Calculated properties

[HISS+SOC] Ag₂Ni₃Zn intermetallic (#123) (remark: doubtful: it relaxed to a cell whose proportions differ from the given one's by over 8%): density of electronic states g(E) within roughly 0.2 eV on either side of the Fermi level = 0.241 states/eV per atom
[PET-OMAD-S (machine-learned potential)] ScTiV2P2 (I4mm): formation energy per atom = -1.12 eV/atom
[HISS] HfZrS₂Te₂ (#8): computed lowest direct band-gap energy E_dir = 0.949 eV
[HSE06] Ca₂Bi₃ intermetallic (#71): atomic volume = 32.3 A^3/atom
[TM] rubidium cadmium yttrium fluoride RbCdYF₆ (#149), same cell size and shape as RbCdBiF₆: computed lowest direct band-gap energy E_dir = 5.038 eV
[PBEsol] aluminum thiophosphate (AlPS₄) (#82): C13 = 23.67 GPa, C33 = 40.74 GPa, C44 = 27.05 GPa, Poisson's ratio (Voigt–Reuss–Hill average) = 0.230, longitudinal sound velocity v_l (polycrystalline) = 4.448 km/s, speed of sound (shear waves, polycrystal) = 2.635 km/s
[HSE06] magnesium cadmium mercury sulfide Mg₂CdHg₄S₇ (#160), +0.5% isotropic strain within the (0001) plane: computed lowest direct band-gap energy E_dir = 1.090 eV, strain energy per atom = 0.403 meV atom⁻¹, mean in-plane normal stress in the tension-positive convention = 0.517 GPa
[PBEsol] sodium lithium gold iodide NaLi₂AuI₄ (#121): formation energy per atom = -1.01 eV/atom
[PET-OMAD-S (machine-learned potential)] ordered InP₀.₈Sb₀.₂ (#44): Debye characteristic temperature from elastic data = 254.9 K
[HISS] YCoAl₂ intermetallic (#63): computed energy gap = 0.00 eV
[r²SCAN] Nb2MoCo (P4/mmm), +3.6% uniaxial strain along [001]: average lateral strain = -0.925 %
[PBEsol+D3] barium gallium hydride BaGaH₅ (#216): atomic volume = 11.2 A^3/atom
[PBEsol] L12 titanium trialuminide (#221): density of electronic states g(E) within roughly 0.2 eV on either side of the Fermi level = 0.592 states/eV per atom, average Fermi velocity = 5.194 10⁵ m/s, G_VRH = 74.92 GPa, E_VRH = 183.8 GPa, relative energy vs. the I4/mmm polymorph = 26.89 meV atom⁻¹, Poisson's ratio (Voigt–Reuss–Hill average) = 0.227; vs experiment: TiAl3 (D0_22, I4/mmm): Young's modulus 215.7 GPa; TiAl3 (tI8, I4/mmm): shear modulus 93 GPa (polycrystal, average of single-crystal constants); TiAl3 (I4/mmm): Poisson's ratio 0.196 (ultrasonic pulse echo)
[MACE-MPA-0 (machine-learned potential)] hafnium tin oxide HfSnO₄ (#15): atomic volume = 11.6 A^3/atom
[r²SCAN] RbCdIrI₂Br₂Cl₂ (#1): computed energy gap = 2.07 eV
[SevenNet-0+D3(BJ) (machine-learned potential)] lithium barium arsenide Li₄BaAs₂ (#166): C44 = 17.51 GPa, Poisson's ratio (Voigt–Reuss–Hill average) = 0.243, longitudinal sound velocity v_l (polycrystalline) = 4.324 km/s, speed of sound (shear waves, polycrystal) = 2.518 km/s, Debye characteristic temperature from elastic data = 307.9 K
[optPBE-vdW] La₂SSeH₂ (#164): atomic volume = 19.2 A^3/atom
[vdW-DF3-opt1] Pt₂S₂SeTe (#6): density of electronic states g(E) within roughly 0.2 eV on either side of the Fermi level = 0.259 states/eV per atom
[HSE06] silver boride AgB (#139) (remark: without LO-TO splitting): highest optical phonon frequency at Γ = 1003 cm⁻¹
[PBEsol] Al2SiS (I-42d): Debye characteristic temperature from elastic data = 463.5 K
[r²SCAN] AgRuGa intermetallic (#47): formation energy per atom = 0.12 eV/atom
[SevenNet-l3i5 (machine-learned potential)] YCuOSe (#129), under 2.5 GPa pressure: atomic volume = 16.2 A^3/atom
[PET-OMAD-S (machine-learned potential)] CsK3Cl4 (Cmmm) (remark: without LO-TO splitting): highest optical phonon frequency at Γ = 156 cm⁻¹
[LDA] Cd4S2SeTe (I-42m): atomic volume = 26.6 A^3/atom